First-principles data

compound	symmetry	system	functional	computed band gap [eV]	measured
InAl4P5	R3m	-	HSE06	1.83	-
ordered Nb$_{0.5}$Ta$_{0.5}$Mo	Fm$\bar{3}$m	-3% equibiaxial strain in (001), other strain components zero	PBEsol	0.00	-
ordered Pd$_2$Ge$_{0.5}$Si$_{0.5}$	Pmmn	-	WC	0.00	-
half-Heusler NiScSb	F$\bar{4}$3m	-	LDA	0.26	band gap = 0.38 eV (Arrhenius fit of resistivity)
AuCuSn2	Pmma	+1.5% uniaxial strain along [010]	PBE	0.00	-
ordered Ge$_{0.5}$Sn$_{0.5}$O$_2$	Pmn2$_1$	-	r2SCAN	1.67	-
Sn$_3$SSe$_5$	P3m1	-	HSE06	1.10	Sn3SSe5 (alloy, P-3m1): optical gap = 1.41 eV (300 K, piezoreflectance)
Zn$_5$Mg$_2$O$_7$	R3m	external pressure of 12 GPa	PBEsol	1.07	-
AlGa$_3$As$_3$Sb	Cm	-	HSE06@PBE	1.07	-
Al2Zr2O7	C2/m	at 12 GPa	LDA	3.32	-
ordered In$_{0.5}$Ga$_{0.5}$O	-	atomically thin sheet	HSE06@PBE	1.40	-
GaB$_2$N$_2$P	P3m1	external pressure of 8 GPa	GLLB-SC	1.19	-
In2O2Te	I4/mmm	on the lattice of Bi2O2Te	r2SCAN	0.00	-
AlGa$_5$N$_6$	Cm	external pressure of 2.5 GPa	HSE06@PBE	3.41	-
TiZrPb$_2$O$_6$	Amm2	-	GW (G0W0@PBE)	2.64	-
Sn$_2$GeSiO$_8$	C2	uniaxial [100] strain of -3%	HSE06@PBE	4.37	-
CoRuMoNb	Pmmm	+2.4% biaxial strain parallel to (001)	PBEsol	0.00	-
Ti$_2$ZrPb$_3$O$_9$	P4mm	+1.5% biaxial strain parallel to (001)	LDA	1.73	-
rocksalt KCl	-	-	GW (G0W0@PBE)	8.12	band gap = 8.5 eV (NaCl structure, approximate value)
Sn$_2$In$_4$Au$_3$	P$\bar{3}$m1	uniaxial [0001] strain of +2.25%	PBEsol	0.00	-
BiGaNi$_2$	Pmn2$_1$	uniaxial [001] strain of +0.75%	PBE	0.00	-
Al$_4$PAs$_2$Sb	Pmm2	+1% biaxial strain parallel to (001)	HSE06@PBE	1.37	-
NbTaTi$_2$B$_8$	Pmmm	-	PBE	0.00	-
WO2	Fm-3m	at 6 GPa	WC	0.00	-